Q: What does DFT-r2SCAN give for Ge2O6Ti (C2/c)?
A: The magnetization M is 0.00 Bohr magnetons per atom.

Q: What does DFT-HSE06 give for AlInO3 (Pnma)?
A: The theoretical minimum direct band gap is 4.13 eV.

Task: estimate the DFT-HSE06 result for ordered Cd0.5Zn0.5Al2O4 (F-43m).
Answer: theoretical minimum direct band gap 5.06 eV

Q: What does DFT-r2SCAN give for O16PdPo7 (P-1)?
A: The magnetization M is 0.00 Bohr magnetons per atom.

Task: estimate the DFT-r2SCAN result for Ag2PbBi (P-6m2).
Answer: magnetization M 0.00 Bohr magnetons per atom

Q: What does DFT-PBEsol give for F3Nb2O3 (I213)?
A: The minimum plasma energy ħω_p over all directions is 2.89 eV, the free-carrier plasma frequency along the direction where it is highest is 2.89 eV, the plasma frequency for light polarized along a is 2.89 eV, the plasma frequency along the b axis is 2.89 eV, the Drude plasma frequency for E ∥ c is 2.89 eV and the Fermi velocity (RMS average) is 3.53 10⁵ m/s.

Q: What does r2SCAN, for the best-conducting or the mean polarisation give for layered perovskite Sr2MoO4 (I4/mmm)?
A: The lowest plasmon energy (best-conducting or mean polarization) is 0.97 eV.

Task: estimate the DFT-r2SCAN result for the (100) surface of SrAuAl4 (Cmcm).
Answer: surface formation energy 0.86 J/m2

Q: What does DFT-PBEsol give for CHfPTa (Pnnm)?
A: The crystal density is 12.05 g cm⁻³, the E_hull (compound itself excluded from the hull) is 1 meV per atom and the electronic density of states at the Fermi level N(EF) is 0.137 per eV per atom.

Q: What does r2SCAN+rVV10 give for the (21-30) surface of K3Mo2O7Br (P63/mmc) (remark: perhaps lowered by a distortion)?
A: The surface formation energy is 0.21 J/m2.

Task: estimate the r2SCAN+rVV10 result for Mg3S4V (P63/mmc).
Answer: crystal density 3.07 g cm⁻³, E_hull (compound itself excluded from the hull) 20 meV per atom and cohesive energy Ec 4.42 eV atom⁻¹

Q: What does DFT-r2SCAN give for LiN4TiVZn (Pc)?
A: The G is 55 GPa and the Young's modulus (Y) is 145 GPa.

Q: What does DFT-r2SCAN give for P3Ru (Im-3)?
A: The bulk modulus B0 is 162 GPa.

Task: estimate the r2SCANh result for Ag2NiTeO6 (R3).
Answer: magnetization M 0.00 Bohr magnetons per atom

Task: estimate the DFT-r2SCAN result for BiCsSn (Pnma).
Answer: G 4 GPa and Young's modulus (Y) 11 GPa

Task: estimate the r2SCAN+U result for ordered Zr0.5Ti0.5O2 (I41/amd).
Answer: G 54 GPa and Young's modulus (Y) 148 GPa
When Zr0.5Ti0.5O2 (alloy, Pbcn) is measured, the Young's modulus is 161 GPa (impulse excitation on ceramics of several porosities).

Task: estimate the Boltzmann equation in r2SCAN+rVV10 result for ordered Hg0.25Cd0.5Zn0.25Se (I-42m) (temperature: 300).
Answer: mean κ_lat at T = 300 K obtained by solving the phonon Boltzmann equation with r2SCAN force constants 1.34 W m-1 K-1, κ_lat along the lowest-conductivity axis (T = 300 K, BTE, r²SCAN) 1.33 W m-1 K-1, anisotropy factor κ_lat(max)/κ_lat(min) at T = 300 K from the BTE with the r2SCAN meta-GGA 1.00, mean phonon Γ/ω (r2SCAN+vdW, 300 K) 3.6 % and off-diagonal share of the lattice thermal conductivity at 300 K from r2SCAN Boltzmann transport 8.11 %

Task: estimate the DFT-r2SCAN result for the (110) surface of MoTc4BeSi2 (I4/mcm).
Answer: work function Φ 4.64 eV

Q: What does DFT-r2SCAN give for B6Be12Ge (P1)?
A: The crystal density is 2.68 g cm⁻³, the E_hull (compound itself excluded from the hull) is 74 meV per atom, the cohesive energy Ec is 4.54 eV atom⁻¹ and the electronic density of states at the Fermi level N(EF) is 0.10 per eV per atom.

Task: estimate the r2SCAN+rVV10 result for I2Mg2Te3Zn2 (I-4m2).
Answer: V/N 33.2 A^3/atom

Task: estimate the r2SCAN+rVV10 result for InGaSe3 (Cm).
Answer: magnetization M 0.00 Bohr magnetons per atom

Task: estimate the a symmetry test for piezoelectricity result for diaspore (AlO(OH)) (Pnma).
Answer: maximum piezoelectric energy-harvesting FOM (e31,f)²/(ε_0ε_r) 0.0 GPa, hydrostatic piezoelectric coefficient dh 0.0 pC/N, largest shear piezoelectric strain constant 0.0 pC/N and max. thickness-shear k² 0.0 %

Task: estimate the r2SCAN+rVV10 result for F6In3Tl(102) (P4/mmm) (remark: perhaps lowered by a distortion).
Answer: surface formation energy 0.16 J/m2

Q: What does DFT-r2SCAN give for Fe16Mn4YZr3 (P-43m)?
A: The crystal density is 7.24 g cm⁻³, the E_hull (compound itself excluded from the hull) is 46 meV per atom, the cohesive energy Ec is 4.59 eV atom⁻¹ and the electronic density of states at the Fermi level N(EF) is 0.87 per eV per atom.